Simulation summary

With MACE-MPA-0 (machine-learned potential), we obtain for the (110) surface of ZrTiSi4 [F222] (8.6 Å film) a specific surface energy of 1.98 J m-2.

With LDA, we obtain for Li4NH [I41/a] (remark: doubtful: it includes the strain energy of another functional's geometry) an E$_f$ of -0.58 eV per atom.

Calculations on VN(110) [F-43m] (10.8 Å film) with r2SCAN+rVV10 (remark: doubtful: it includes the strain energy of another functional's geometry) yield a specific surface energy of 1.83 J m-2.

Calculations on alpha-V$_2$O$_5$(010) (17.5 Å film) with LDA yield an EA of 6.05 eV. Measurements on V2O5 (Pmmn) find an electron affinity of 6.46 eV.

Calculations on Pt$_2$Al$_3$ [P-3m1] with PET-OMat-S (machine-learned potential) yield a cell volume per atom of 16.3 Å³/atom.

Calculations on CuPt-ordered GaAs$_{0.5}$Sb$_{0.5}$(11-20) [R3m] (6.3 Å film) with PBEsol yield a specific surface energy of 0.61 J m-2.

With MACE-MPA-0 (machine-learned potential), we obtain for SrHfZn$_2$(110) [P4/mmm] (9.8 Å film) a specific surface energy of 0.69 J m-2.

Calculations on a (111)-oriented film of Cd (about 13 Å thick) with PBEsol yield a D(E) averaged from about 0.2 eV below to about 0.2 eV above E$_F$ of 0.356 states/eV per atom.

With PBEsol, we obtain for ZrNb$_3$ [Cmmm] a unit-cell parameter a of 3.299 Å, a lattice parameter b of 4.783 Å, a c lattice constant of 9.371 Å, a mass per unit volume of 8.309 g/cm3, an average nearest-neighbor distance of 2.795 Å and a smallest interatomic separation of 2.758 Å.

With HSE03, we obtain for TlSe(101) [I4/mcm] (10.3 Å film) (remark: doubtful: the cells may differ in a second way, such as a distortion that only some of them made, so their differences needn't come from the stated change) a computed E$_g$ (direct) of 1.210 eV. Measurements on bulk TlSe (I4/mcm) find a smallest direct gap of 0.99 eV (in the basal plane, polarised optical measurement).

Calculations on the (100) surface of CoAg2Cu [Ama2] (6.5 Å film) with SevenNet-l3i5 (machine-learned potential) yield a specific surface energy of 0.90 J m-2.

Calculations on FeB-type MnB(001) (8.1 Å film) with MACE-MPA-0 (machine-learned potential) yield a specific surface energy of 3.00 J m-2.

Calculations on PtNiSi$_2$(010) [Pmc2$_1$] (5.8 Å film) with PBEsol yield a WF of 4.82 eV.

With PBEsol, we obtain for FeVSi$_2$ [P2$_1$] an E$_f$ of -0.53 eV per atom.

With PBE, we obtain for ordered In$_{0.5}$Ga$_{0.5}$Sb [Pmn2$_1$] a bulk elastic modulus of 40 GPa.

Calculations on ordered W$_{0.5}$Mo$_{0.5}$N(11-20) [P3m1] (7.3 Å film) with PBE yield an average nearest-neighbor distance of 1.991 Å, a slab thickness d between the centres of the outermost atoms of 6.241 Å and a smallest interatomic separation of 1.934 Å.